DFT results

Compound & Space group & Method & Remark & Result & observed \\
\hline
BeS & No. 136 & r²SCAN & - & calculated least direct gap 4.41 eV & - \\
Cs₃Bi₂Cu₃O₆ & No. 166 & HSE & - & calculated least direct gap 2.44 eV; calculated band gap with spin-orbit coupling 2.34 eV & - \\
Al₅C₃N & No. 194 & r²SCAN+rVV10 & - & calculated least direct gap 2.54 eV & - \\
Sr₂BeSiF₂ & No. 194 & HSE & - & calculated least direct gap 1.16 eV & - \\
Nd₂Mn₂O₇ & No. 227 & HSE & 4f levels left out & calculated least direct gap 2.29 eV & - \\
CoGeTeO₆ & No. 35 & r²SCAN+U & - & calculated least direct gap 0.72 eV & - \\
ZrTe₂O₈ & No. 15 & HSE & - & calculated least direct gap 3.45 eV; calculated band gap with spin-orbit coupling 3.05 eV & - \\
Sr₂Mg₂As₂Se & No. 166 & HSE & - & calculated least direct gap 2.61 eV; calculated band gap with spin-orbit coupling 1.99 eV & - \\
MgHgZn₂Te₄ & No. 121 & HSE & - & calculated least direct gap 1.88 eV; calculated band gap with spin-orbit coupling 1.58 eV & - \\
LaSbS₃ & No. 62 & HSE & - & calculated least direct gap 1.92 eV; calculated band gap with spin-orbit coupling 1.76 eV & - \\
SiC & No. 55 & HSE & - & calculated least direct gap 3.73 eV & SiC (3C, F-43m): smallest direct gap 6.0 eV (298 K) \\
Hg5CdTe2S4 & C2 & HSE & - & calculated least direct gap 0.36 eV; calculated band gap with spin-orbit coupling 0.27 eV & - \\
SiO₂ & No. 141 & HSE & - & calculated least direct gap 9.16 eV & SiO2 (P42/mnm): optical gap 8.75 eV (single crystal, 290 K, optical absorption threshold) \\
Bi2OSe2 & P4/nmm & HSE06+D3 & - & calculated least direct gap 1.02 eV; calculated band gap with spin-orbit coupling 0.38 eV; density 8.60 g/cm³; energy above competing phases 37 meV/atom & - \\
TlAuS₂ & No. 84 & HSE06+D3 & - & calculated least direct gap 2.77 eV; calculated band gap with spin-orbit coupling 2.41 eV; density 6.87 g/cm³; energy above competing phases 185 meV/atom & - \\
ordered In₀.₅Ga₀.₅I₂ & No. 52 & HSE & - & calculated least direct gap 2.34 eV; calculated band gap with spin-orbit coupling 2.29 eV & - \\
Pb(CO₃)₂ & No. 14 & r²SCAN & - & calculated least direct gap 2.28 eV & - \\
ordered In₀.₂Al₀.₈N & No. 36 & HSE & - & calculated least direct gap 4.12 eV & In0.2Al0.8N (alloy, P63mc): band gap 4.24 eV (film, along c, 300 K, spectroscopic ellipsometry) \\
TaFeOsAl & No. 216 & HSE & - & calculated least direct gap 1.50 eV; calculated band gap with spin-orbit coupling 1.14 eV & - \\
Mg₃SeS₂ & No. 71 & HSE & - & calculated least direct gap 3.24 eV & - \\
KVTeO₆ & No. 163 & HSE & - & calculated least direct gap 3.21 eV; calculated band gap with spin-orbit coupling 3.03 eV & - \\
CaMgSe₂ & No. 123 & r²SCAN+rVV10 & - & calculated least direct gap 2.17 eV & - \\
PbHf₂SnSe₂S₄ & No. 31 & r²SCAN+rVV10 & - & calculated least direct gap 1.14 eV & - \\
Sr₁₇O₁₆(O₂) & No. 187 & HSE & - & calculated least direct gap 3.38 eV & - \\
VSiO₃ & No. 148 & r²SCAN+U & - & calculated least direct gap 3.62 eV & - \\
SnTe & Cmcm & HSE & - & calculated least direct gap 0.86 eV & SnTe (rock-salt, Fm-3m): band gap 0.3 eV (0 K, direct) \\
ordered In₀.₅Ga₀.₅Te & No. 15 & HSE & - & calculated least direct gap 0.95 eV; calculated band gap with spin-orbit coupling 0.85 eV & - \\
NaSc₆RuI₁₂ & No. 1 & HSE & - & calculated least direct gap 1.81 eV & - \\
Tl₂TiO₃ & No. 11 & HSE & - & calculated least direct gap 2.18 eV; calculated band gap with spin-orbit coupling 2.10 eV & - \\
Sr₂ThAs₂Se & No. 164 & HSE & - & calculated least direct gap 1.62 eV; calculated band gap with spin-orbit coupling 1.07 eV & - \\
orthorhombic BaPuO₃ & - & HSE & - & calculated least direct gap 2.81 eV; calculated band gap with spin-orbit coupling 2.75 eV & - \\
MgHgTe2 & R3m & HSEsol & - & calculated least direct gap 0.98 eV; density 5.95 g/cm³; energy above competing phases 9 meV/atom & - \\